Simulation summary

formula	space group	observed	theory	remark	result
hexagonal MoTe2	P-6m2	MoTe2 (P63/mmc): volume = 24.96 Å³/atom (diffraction)	DFT (LDA)	-	volume 27.2 Å³ per atom
triclinic TlAgNa2Br5Cl	P1	-	DFT (LDA)	doubtful: the gap is so narrow that the bands may be inverted	electron effective mass 0.37 electron masses
Nb3Te	Pm-3n	-	DFT (LDA)	-	density of states within about 0.2 eV of the Fermi level 0.552 states/eV per atom
Mg4ZnCdO6	C2/m	-	DFT (LDA)	-	formation energy -2.31 eV per atom